Computed values

According to PET-OMat-S (machine-learned potential), the (001) surface of InTe [Fm-3m] (9.4 Å film) has a surface energy σ of 0.16 J m⁻². When TaPO5 (P21/c) is measured, the volume is 14.08 Å³/atom (diffraction). At the r²SCAN level, monoclinic TaPO5 [C2/c, No. 15] shows a mean atomic volume of 12.7 Å3/atom. At the MACE-MPA-0 (machine-learned potential) level, substitutional N on the O site in rutile tin dioxide (doped at 1 in 16, biaxially strained by -0.8% in the (001) plane) shows a substitution energy E_sub of 4.42 eV. According to HSE, the (100) tetragonal lanthanum copper oxyselenide surface [P4/nmm, No. 129] (4.0 Å slab) has a CBM depth below vacuum of 2.47 eV. According to GGA-PBE, substitutional Cl on the O site (next to 1 Cu) in trigonal GaInCu2O4 [P-3m1, No. 164] (6.25% Cl doping) has a computed energy separation between the highest filled and lowest empty states of 0.000 eV. Experimentally, AlN (F-43m) has a smallest direct gap of 5.93 eV (film, spectroscopic ellipsometry). At the HSE06@PBE level, the (10-10) layered hexagonal aluminum nitride surface (14.3 Å slab) shows a computed smallest valence-to-conduction band gap at the same k-point of 2.850 eV. According to PBE+D3(BJ), substitutional P on the S site in hexagonal MoNbS2Se2 [P-6m2, No. 187] (1 in every 8 substituted) has a substitution energy E_sub of 2.07 eV. According to GGA-PBE, the (11-20) surface of SnGeSeTe [R3m] (14.9 Å film) has a surface energy σ of 0.26 J m⁻². In experiments on Ti2O3 (R-3c), the work function is 3.9 eV (single crystal, (10-12) face, UHV cleaved). At the DFT-LDA level, the (0001) alpha-titanium(III) oxide surface (4.7 Å slab) shows a vacuum work function of 3.76 eV. According to GGA-PBE, the (100) tetragonal Pb4Pt surface [P4/nbm, No. 125] (13.4 Å slab) has a vacuum work function of 3.80 eV. According to GGA-PBE, substitutional Sr on the Y site in monoclinic Ta2YLaO8 [C2, No. 5] (1 in every 4 substituted) has a length of lattice vector a of 7.237 Å, a b-axis lattice constant of 11.41 Å, a c of 5.162 Å, a mean dopant–neighbour distance over the 8 closest atoms of 2.568 Å and a per-atom volume change ΔV/V_0 of 1.866 %. According to GGA-PBEsol, substitutional Cl on the Se site in wurtzite zinc selenide [P6_3mc, No. 186] (1 in every 18 substituted) (remark: doubtful) has a net μ_spin per cell of 0.148 μB and a largest single-site spin moment (m_max) of 0.006 μB. At the HSE06@PBE level, the (10-10) hexagonal magnesium telluride surface [P6_3mc, No. 186] (7.9 Å slab) shows a valence band maximum below the vacuum level of 6.14 eV. According to PW91, monoclinic Ga5N2PSbAs [Cm, No. 8] (remark: doubtful) has a mean density of states in a window of roughly ±0.4 eV centred on E_F of 0.090 states/eV per atom. According to PET-OMAD-S (machine-learned potential), orthorhombic NiPdSi2 [Pmn2_1, No. 31] has a mean atomic volume of 13.3 Å3/atom. At the PBE+D3 level, a 2D sheet of rhombohedral BiSbTe3 [R3m, No. 160] (1-layer) shows a computed VBM–CBM gap of 0.82 eV.